Within r²SCAN, LiCo(CO3)2 in P-31c (non-spin-polarized) is found to have a formation energy per atom of -1.55 eV per atom.
Within r²SCAN+U, perovskite RbMnF3 in Pm-3m is found to have a formation energy per atom of -3.04 eV per atom.
Se2Br2 (diselenium dibromide) in P21/c was studied in r²SCAN+D4, where its formation energy per atom equals -0.09 eV per atom.
Ba4OI6 in P63mc was studied in r²SCAN+rVV10, where its formation energy per atom equals -2.31 eV per atom.
Within r²SCAN, the cesium potassium gold fluoride Cs2KAuF6 in P4/m is found to have a formation energy per atom of -2.33 eV per atom.
Experimentally, ScF3 (Pm-3m) has a formation enthalpy of -1630 kJ/mol (298 K, thermochemical tables). Within GGA-PBE, ScF3 in Pm-3m is found to have a formation energy per atom of -3.97 eV per atom.
In the lab, CaCrO4 (I41/amd) shows a formation enthalpy of -1379 kJ/mol (298.15 K). zircon-type calcium chromate was studied in r²SCAN+U, where its formation energy per atom equals -2.46 eV per atom.
Within r²SCAN, YBO3 in R-3c is found to have a formation energy per atom of -3.35 eV per atom.
the zirconium niobium oxide ZrNb3O6 in R-3 was studied in r²SCAN, where its formation energy per atom equals -2.88 eV per atom.
the sodium thallium sulfide NaTlS2 in Fdd2 was studied in r²SCAN, where its formation energy per atom equals -0.69 eV per atom.
Within GGA-PBE, Zr5B4Cl in P-3m1 is found to have a formation energy per atom of -0.86 eV per atom.
Within r²SCAN, Zr2RhIn8 intermetallic in P4/mmm is found to have a formation energy per atom of -0.35 eV per atom.
Within r²SCAN, the lutetium copper aluminum oxide Lu2CuAlO5 in P-6m2 is found to have a formation energy per atom of -3.11 eV per atom.
ZrRh2Zn intermetallic in Fm-3m was studied in r²SCAN, where its formation energy per atom equals -0.85 eV per atom.
Within rev-vdW-DF2, SbSiSe3 in R-3 is found to have a formation energy per atom of -0.32 eV per atom.
Within r²SCAN, the cesium gallium chloride Cs3GaCl6 in F-43m is found to have a formation energy per atom of -1.95 eV per atom.
Within r²SCAN, Y13Co4Ni2 intermetallic in Immm is found to have a formation energy per atom of -0.06 eV per atom.
the rubidium manganese chloride RbMnCl4 in P21/c was studied in r²SCAN+U, where its formation energy per atom equals -1.61 eV per atom.
Within r²SCAN, Co2AsP5 in C2/m is found to have a formation energy per atom of -0.45 eV per atom.
Within GGA-PBE, the chromium rhenium boride Cr4ReB5 in Cmcm is found to have a formation energy per atom of -0.45 eV per atom.
the silver cobalt chromium selenide AgCo3CrSe5 in Cm was studied in r²SCAN, where its formation energy per atom equals -0.39 eV per atom.
In experiments on K2O (Fm-3m), the formation enthalpy is -363 kJ/mol (cubic). antifluorite K2O in Fm-3m was studied in HSE, where its formation energy per atom equals -0.97 eV per atom.
the cesium copper fluoride CsCu2F6 in I41/amd was studied in r²SCAN, where its formation energy per atom equals -2.14 eV per atom.
Within r²SCAN, the barium palladium oxide Ba3Pd2O7 in I4/mmm is found to have a formation energy per atom of -1.78 eV per atom.